fluorite-type PtSn2 (Fm-3m) by r2SCAN-L => atomic volume 23 A^3/atom [experimental value: volume = 22.19 Å³/atom (diffraction)]
CaAg₂GaS₄ (I4̄2m) by MACE-MPA-0 (machine-learned potential) => atomic volume 21 A^3/atom
Mg4SiGeO8 (P3m1) by r2SCAN meta-GGA => atomic volume 11 A^3/atom
Nb8Zn2C4AsP (Imm2) by DFT (PBEsol) => atomic volume 14 A^3/atom
YSc5C2 (C2/m) by r2SCAN meta-GGA => atomic volume 20 A^3/atom
Zr₂PtPdGa₂ (P6̄m2) by MACE-MPA-0 (machine-learned potential) => atomic volume 17 A^3/atom
CdSnO3 (Pnma) by SevenNet-0 (machine-learned potential) => atomic volume 13 A^3/atom
Mo2S2SeTe (Cm) by HSE06+D3 => atomic volume 20 A^3/atom
YSiTe₃ (P3̄1m) by rVV10 => atomic volume 34 A^3/atom
W₄Os₈GaSn₃ (I4/mmm) by PET-OMAD-S (machine-learned potential) => atomic volume 15 A^3/atom
NiTa₂Se₆ (C2/m) by r2SCAN+D3(BJ) => atomic volume 22 A^3/atom
Ba₅SnS₆ (C2/m) by r2SCAN meta-GGA => atomic volume 32 A^3/atom
MgYAgAu (I4/mmm) by r2SCAN meta-GGA => atomic volume 21 A^3/atom
Pt4Au (C2/m) by r2SCAN meta-GGA => atomic volume 16 A^3/atom
TaNb₂Ge₂ (P4/mbm) by PET-OMAD-S (machine-learned potential) => atomic volume 16 A^3/atom
Ti2TaZn6 (P6/mmm) by PET-MAD-S 1.6 (machine-learned potential) => atomic volume 15 A^3/atom
Ca₂Pd₂Ga (C2/c) by r2SCAN meta-GGA => atomic volume 21 A^3/atom
Li₄La₃SbO₈ (I4mm) by SevenNet-0 (machine-learned potential) => atomic volume 14 A^3/atom
Hf₂TiCrN₄ (I4̄m2) by SevenNet-0 (machine-learned potential) => atomic volume 11 A^3/atom
Ba2Mn2Rh2As3P (C2) by DFT (PBEsol) => atomic volume 20 A^3/atom
U₂SbAsSe₂ (P2₁/m) by MACE-MPA-0 (machine-learned potential) => atomic volume 23 A^3/atom
NbMoWPt₂Si₆ (Cm) by PET-OMAD-S (machine-learned potential) => atomic volume 14 A^3/atom
TaCrMo4 (P2/m) by r2SCAN meta-GGA => atomic volume 15 A^3/atom
Ca₃MgS₂O₂ (Cmmm) by vdW-DF-cx => atomic volume 18 A^3/atom
Cu₂ZnGa₂Se₅ (Cm) by MACE-MPA-0 (machine-learned potential) => atomic volume 23 A^3/atom
Mg2Y (I41/amd) by r2SCAN meta-GGA => atomic volume 26 A^3/atom [experimental value: Mg2Y (P63/mmc): volume = 25.47 Å³/atom (diffraction)]
C40 NbSi₂ by DFT (PBEsol) => atomic volume 14 A^3/atom [experimental value: volume = 14.60 Å³/atom (diffraction)]
CuPtSb (Cmce) by PET-OMAD-S (machine-learned potential) => atomic volume 17 A^3/atom
Ba₂SrSnTe₄ (Amm2) by PET-OMAD-S (machine-learned potential) => atomic volume 38 A^3/atom
Sb₂S₂Te (R3m) by vdW-DF3-opt2 => atomic volume 27 A^3/atom
TaV2Fe3 (P4/mmm) by r2SCAN+rVV10 => atomic volume 12 A^3/atom
K₅AuP₂ (R3̄m) by DFT (PBEsol) => atomic volume 29 A^3/atom [experimental value: K5AuP2 (P63/mmc): volume = 32.18 Å³/atom (diffraction)]